First-principles data

[r²SCAN] GaAl2BAs4 (space group Cm): harmonic mean of the directional hole effective masses = 0.238 m_e
[MACE-MPA-0 (machine-learned potential)] HfNbO4 (space group I-4m2): isotropic shear modulus μ (Hill approximation) = 41.24 GPa, Hill-averaged Young's modulus = 112.6 GPa, elastic constant C11 = 250.1 GPa, elastic constant C12 = 134.3 GPa, elastic constant C13 = 94.76 GPa, elastic constant C33 = 155.6 GPa
[r²SCAN] zinc-blende HgSe (space group F-43m), +4.5% biaxial strain in the (001) plane, other dimensions held: lowest ω_opt(Γ) (< 0 if imaginary) = 85.49 cm-1
[HSE06@PBE] InF₃ (space group Pm-3m), (110)-plane biaxial strain: -2%: calculated E_g^dir = 6.475 eV [lab value: unstrained InF3 (R-3c): band gap 8.2 eV]
[LDA] cubic LaCuO₃, starting from the Pm-3m structure: V/N = 11.0 A^3/atom [lab value: LaCuO3 (P4/mmm): volume 11.59 Å³/atom (diffraction)]
[GGA-PBEsol] ZrSiO₄ (space group P6₃mc), (0001)-plane biaxial strain: +1%: unit-cell parameter a = 5.888 Å, unit-cell parameter c = 9.371 Å, ρ = 2.164 g/cm³, average nearest-neighbor distance = 1.680 Å, shortest bond length from Si to its first coordination sphere = 1.628 Å, longest Si–X distance (X = first-shell neighbor) = 1.629 Å [lab value: unstrained ZrSiO4 (phase not stated): density 4.56 g/cm³]
[GGA-PBEsol] PbSnHfZrO₆ (space group F-43m): formation enthalpy = -2.52 eV per atom
[GGA-PBE] InGaAlSb₃ (space group P3m1): V/N = 32.0 A^3/atom
[rev-vdW-DF2] Sn₃Ge₂C (space group P3m1), (0001)-plane biaxial strain: -1.2%: unit-cell parameter a = 3.494 Å, unit-cell parameter c = 13.00 Å, ρ = 6.201 g/cm³, average nearest-neighbor distance = 2.372 Å, shortest bond length from Ge to its first coordination sphere = 1.924 Å, longest Ge–X distance (X = first-shell neighbor) = 2.785 Å
[r²SCAN] B2 RhAl (space group Pm-3m), at p = 5 GPa: V/N = 13.1 A^3/atom
[TPSS] Ti₃Ni₃GeSi₂ (space group P-62m), at p = 12 GPa: N(E) within ~0.2 eV of E_F = 0.571 states/eV per atom
[GGA-PBE] Mo2SiGe3 (space group Amm2): N(E) within ~0.2 eV of E_F = 0.192 states/eV per atom
[GGA-PBE] InAl₂AsP₂ (space group Cm): formation enthalpy = -0.46 eV per atom
[r²SCAN] cubic ZrO₂ (space group Fm-3m): V/N = 11.0 A^3/atom [lab value: volume 10.99 Å³/atom (diffraction)]
[LDA] BaHI (space group P4/nmm), [100], [001] shear strain component = +2.25% (remark: without LO-TO splitting): highest phonon wavenumber at q = 0 (without LO–TO splitting) = 819 cm-1
[GGA-PBEsol] ordered ZnSe₀.₅Te₀.₅ (space group R3m), ε_biax = +1.5% in the (0001) plane, all other strains zero: average nearest-neighbor distance = 2.511 Å, shortest bond length from Te to its first coordination sphere = 2.606 Å, longest Te–X distance (X = first-shell neighbor) = 2.641 Å
[LDA] SnSrTi₂O₆ (space group Fm-3m) (remark: doubtful): harmonic mean of the directional hole effective masses = 0.658 m_e
[GGA-PBE] Na4CTe6O (space group P-62m): ρ = 4.144 g/cm³, average nearest-neighbor distance = 2.493 Å, unit-cell parameter a = 6.641 Å, unit-cell parameter c = 9.293 Å, average Na-site bond length (6 nearest neighbors) = 3.237 Å
[GW (G₀W₀@PBE)] BiOF (space group R-3m), -2.4% biaxial strain in the (0001) plane: calculated E_g^dir = 4.230 eV [lab value: unstrained BiOF (P4/nmm): band gap 3.64 eV]
[LDA] Sc8AlInN10 (space group P2/m) (remark: doubtful: the gap is so narrow that the bands may be inverted): conduction-band effective mass = 0.31 m_e
[GGA-PBE] Li₂ZrTeO₆ (space group R3): calculated E_gap = 2.84 eV [lab value: band gap 4.08 eV]
[PET-OMat-S (machine-learned potential)] Hf₂ZrTiO₈ (space group P-42m), (001)-plane biaxial strain: +0.75%: lowest ω_opt(Γ) (< 0 if imaginary) = 92.74 cm-1
[TPSS] L10 PtFe (space group P4/mmm): N(E) within ~0.4 eV of E_F = 0.920 states/eV per atom, largest local magnetic moment (spin contribution) = 2.963 μB [lab value: ordered moment 2.8 μB (for Fe, by neutron diffraction, on a bulk sample)]
[LDA+U] V2WMoS8 (space group P-6m2): magnetic moment = 0.17 μB per atom